Computed values

Y4MnIn (F-43m) | DFT-PBE | lattice constant a 13.71 Å
LaAgOS (P3m1) | DFT-PBE (remark: without LO-TO splitting) | top zone-centre optical mode 263 cm^-1
Pt (Fm-3m) | DFT-r2SCAN | elastic stiffness coefficient c<sub>44</sub> 55.77 GPa | Poisson's ratio (Hill) 0.414 | polycrystalline longitudinal elastic wave velocity v<sub>l</sub> 3.964 km s⁻¹ | transverse wave speed c<sub>T</sub> in a polycrystalline solid 1.518 km s⁻¹ | Debye temperature from elastic wave velocities 206.0 K; vs measured: C44 = 76.5 GPa (fcc), Poisson's ratio = 0.387 (polycrystal, 291 K, pure, cast), longitudinal speed of sound = 3.96 km/s (298 K), transverse speed of sound = 1730 m/s (293 K), Debye temperature = 234 K (bulk value, not surface)
Mn3Co3Ga2N2 (Pmmm), -3% biaxial strain in the (100) plane, other dimensions held | DFT-PBEsol | magnetization M 0.14 μB/atom